Computed values

| crystal | symmetry | case | functional | remark | result | experimental value |
|---|---|---|---|---|---|---|
| Ta2YScO8 | #5 | - | SevenNet-l3i5 (machine-learned potential) | - | shear modulus (Hill average) 59.12 GPa; Young's modulus (Hill average) 156.8 GPa; Poisson's ratio (Hill average) 0.326; longitudinal speed of sound in a polycrystal 5.639 km/s; transverse speed of sound in a polycrystal 2.866 km/s; elastic Debye temperature 417.8 K | - |
| BaTiO3 (barium titanate) | #38 | biaxially strained by +1.2% in the (100) plane | PBE | without LO-TO splitting | highest zone-center phonon frequency 572 cm⁻¹ | unstrained BaTiO3 (Amm2): highest zone-centre phonon = 532 cm⁻¹ (Raman scattering) |
| WMoTe4 | - | sheet | PBEsol | - | electron affinity 3.66 eV | - |
| Bi3SnFe2O8 | #40 | - | r2SCAN | - | net magnetic moment 0.03 μB per atom | - |
| ordered Hf0.5Zr0.5Se2 | #166 | - | PBEsol | - | volume 21.1 Å³ per atom | - |
| cubic perovskite potassium lead tribromide | #221 | - | PBEsol | - | formation energy -1.28 eV per atom | - |
| KPS3 | #12 | - | rev-vdW-DF2 | doubtful: it includes the strain energy of another functional's geometry | formation energy -0.76 eV per atom | - |
| Zr2S2SeTe | - | sheet, +6% biaxial strain in its plane | PBE | doubtful | ionization potential 5.56 eV | - |
| hcp niobium | - | - | PET-OMat-S (machine-learned potential) | - | volume 18.9 Å³ per atom | Nb (Im-3m): volume = 18.07 Å³/atom (diffraction) |
| InAgCs2I6 | #225 | - | r²SCAN+D3(BJ)+SOC | - | volume 41.4 Å³ per atom | - |
| ordered Hf0.5Ti0.5N | #123 | - | PBEsol | - | volume 10.4 Å³ per atom | - |
| WTeMo2O12 | #8 | biaxially strained by -0.5% in the (001) plane | optB88-vdW | doubtful: the gap is so narrow that the bands may be inverted | mean electron effective mass 1.52 electron masses | - |